* trigonal Hg$_{3}$SSe$_{2}$ (space group P3m1): r2SCAN V/N 28 Å^3/atom
* white tin (elemental tin): r2SCAN V/N 28 Å^3/atom; vs expt.: volume = 27.05 Å³/atom (diffraction)
* Pd3Ag (space group Pm-3m): vdW-DF2 V/N 18 Å^3/atom
* cubic InAu$_{3}$ (space group Pm$\bar{3}$m): HSE06 V/N 18 Å^3/atom; vs expt.: InAu3 (Pmmn): volume = 17.98 Å³/atom (diffraction)
* BaIr2BP (space group I4mm): LDA V/N 18 Å^3/atom
* monoclinic indium(II) sulfide (space group C2/m): SevenNet-0+D3(BJ) (machine-learned potential) V/N 26 Å^3/atom; vs expt.: InS (Pnnm): volume = 23.29 Å³/atom (diffraction)
* ZnHgSe2 (space group P-4m2): PBEsol V/N 26 Å^3/atom
* rhombohedral Sr$_{2}$SCl$_{2}$ (space group R$\bar{3}$m): r2SCAN+D3(BJ) V/N 30 Å^3/atom